First-principles data

Calculations on the rock-salt tantalum monocarbide(110) surface (film thickness 6.3 Å) with PBE yield a mean NN distance of 2.129 angstrom, a film thickness (nucleus to nucleus) of 4.741 angstrom and a closest atom–atom distance of 2.091 angstrom.
With r2SCAN, we obtain for a neutral vacancy on the gallium sublattice (VGa) in AlGaPAs [#25] (32-atom simulation cell) a mean outward displacement of first-shell atoms from the defect site of -0.064 angstrom and a maximum change in position of a host atom of 0.172 angstrom.
Calculations on bismuth at the selenium position (BiSe) (site 1 of 4) in MoWSe2Te2 [#156] (1 out of 16) with optB86b-vdW (remark: doubtful: it includes the strain energy of another functional's geometry) yield a substitution energy E_sub of 2.25 eV.
Calculations on In5GaBAlP8 [#6] with PBEsol yield a formation energy per atom of -0.16 eV atom⁻¹.
With HSE06+D3(BJ), we obtain for nitrogen at the carbon position (NC) (site 1 of 5) in SnC (tin monocarbide) [#156] (N doping level: 6.67%) (remark: doubtful) a total spin magnetic moment of the cell of 0.500 μB and a largest on-site spin moment of 0.053 μB.
Calculations on Al2Co [#164] with PBEsol yield a formation energy per atom of -0.22 eV atom⁻¹.
With PBE, we obtain for the K4SeTe(11-20) surface [#166] (film thickness 11.1 Å) an ionization potential (IP) of 3.72 eV.
With PET-OMat-S (machine-learned potential), we obtain for a neutral selenium antisite on the copper site (SeCu) in ZnCuSe2 [#160] (28-atom supercell, referenced to the pure elements) a formation energy of 0.72 eV.
Calculations on the cubic potassium silicofluoride(110) surface (film thickness 11.4 Å) with HSEsol yield an ionization potential (IP) of 9.95 eV.
With PBE, we obtain for Li2AgNaS2 [#115] a modulus of rigidity (Hill average) of 15.18 GPa, a VRH Young's modulus of 40.65 GPa, a mixing enthalpy with respect to F-43m NaLiS and F-43m AgLiS of 3.277 meV per atom, a Poisson's ratio (Voigt–Reuss–Hill average) of 0.339, a polycrystalline P-wave velocity of 4.522 km/s and a polycrystalline shear wave velocity of 2.230 km/s.
Calculations on a two-dimensional crystal of NiClI [#160] (1-layer-thick film) with PBE+D3(BJ) yield a cleaving energy of 0.30 J m⁻².
Calculations on a sheet of 2H-WSSe [P63mc] (1 layer) with PBE+D3(BJ) yield a cleaving energy of 0.59 J m⁻².
With MACE-MPA-0 (machine-learned potential), we obtain for RuTiZrSr3O9 [#156] a modulus of rigidity (Hill average) of 74.32 GPa, a VRH Young's modulus of 191.6 GPa, an ω_max(Γ) of the simulation cell of 780.5 cm-1, a Poisson's ratio (Voigt–Reuss–Hill average) of 0.289, a polycrystalline P-wave velocity of 6.794 km/s and a polycrystalline shear wave velocity of 3.700 km/s.
Calculations on a neutral vacancy on the zirconium sublattice (VZr) in C49 zirconium disilicide (30-atom simulation cell) with r2SCAN yield a mean outward displacement of first-shell atoms from the defect site of -0.114 angstrom and a maximum change in position of a host atom of 0.185 angstrom.
With PBE, we obtain for a neutral vacancy on the germanium sublattice (VGe) in a sheet of SnGeS4 (24-atom simulation cell) a conduction band minimum below the vacuum level of 5.49 eV.
Calculations on Zr4CN3 [Pm-3m] with PBE (remark: doubtful: it includes the strain energy of another functional's geometry) yield a mixing enthalpy with respect to Fm-3m ZrN and Fm-3m ZrC of -35.59 meV per atom.
With PBE, we obtain for the Al4GaAs5(100) surface [#82] (film thickness 9.0 Å) (remark: doubtful: it includes the strain energy of another functional's geometry) a surface formation energy of 1.16 J m⁻².
Calculations on the (001) surface of gray tin (elemental tin) (9.8 Å slab, dangling bonds saturated with H) with PBE yield an ionization potential (IP) of 4.70 eV.
With WC, we obtain for the WSiC2(11-20) surface [#160] (film thickness 6.2 Å) (remark: doubtful: it includes the strain energy of another functional's geometry) a surface formation energy of 2.31 J m⁻².
Calculations on the Pb2SSe(100) surface [#129] (film thickness 8.6 Å) with HSE06@PBE yield a conduction band minimum below the vacuum level of 3.24 eV.
Calculations on the Fe6Mn(100) surface [#12] (film thickness 13.1 Å) with BLYP yield a workfunction of 3.65 eV.
Calculations on the CdPtHf4(100) surface [#12] (film thickness 5.8 Å) with PBE yield a surface formation energy of 2.55 J m⁻².
Measurements on bulk HfSe2 (1T, P-3m1) find a smallest direct gap of 2.02 eV (reflectivity). Calculations on a sheet of 1T-HfSe2 [P-3m1] (3 layers) with PBE+D3(BJ) yield a calculated lowest direct band-gap energy E_dir of 1.391 eV.
With PBEsol, we obtain for TaW3 [Cmmm] a polycrystalline shear wave velocity of 2.650 km/s and a Debye characteristic temperature from elastic data of 349.5 K.
In the lab, LaS (Fm-3m) shows a = 5.85 Å and a density of 5660 kg/m³. Calculations on rock-salt lanthanum monosulphide with PBEsol yield a length of lattice vector a of 5.803 angstrom, a theoretical density of 5.810 g/cm^3, a mean NN distance of 2.902 angstrom and a closest atom–atom distance of 2.902 angstrom.
With MACE-MPA-0 (machine-learned potential), we obtain for a two-dimensional crystal of In4Te2SeS a mixing energy relative to isostructural In4Se3S and In4Te3S sheets of -0.449 meV per atom.
Calculations on TiZrNbN3 [#42] with r2SCAN yield a V/N of 10.9 Å³/atom.
Calculations on TiZrPbSnO6 [#44] with PBE (remark: doubtful: it includes the strain energy of another functional's geometry) yield a mixing enthalpy with respect to I4mm Pb2ZrTiO6 and I4mm Sn2ZrTiO6 of -0.428 meV per atom.
Calculations on HfTi2Nb3CN5 [Cm] with PBEsol yield a formation energy per atom of -1.45 eV atom⁻¹.
Calculations on a neutral germanium antisite on the silicon site (GeSi) in Mg4SiGe [#123] (24-atom supercell, referenced to the pure elements) with LDA yield a formation energy of -0.49 eV.
Calculations on a neutral tungsten antisite on the titanium site (WTi) in TiWC2 [#166] (28-atom supercell, referenced to the pure elements) with LDA (remark: doubtful: it includes the strain energy of another functional's geometry) yield a formation energy of 2.57 eV.
With PET-MAD-S 1.6 (machine-learned potential), we obtain for the RhLiRb2Cl6(10-10) surface [#164] (film thickness 11.9 Å) a surface formation energy of 0.15 J m⁻².